Computed values

We ran r²SCAN+D3(BJ) on monoclinic ReMo2SSe5 in #8 and found that its volume is 19.8 Å³/atom.

We ran r²SCAN+D3(BJ) on orthorhombic SbAs in #51 (Pmma ordering, 67% unlike pairs) and found that its volume is 25.8 Å³/atom. In experiments on SbAs (R-3m), the volume is 25.35 Å³/atom (diffraction).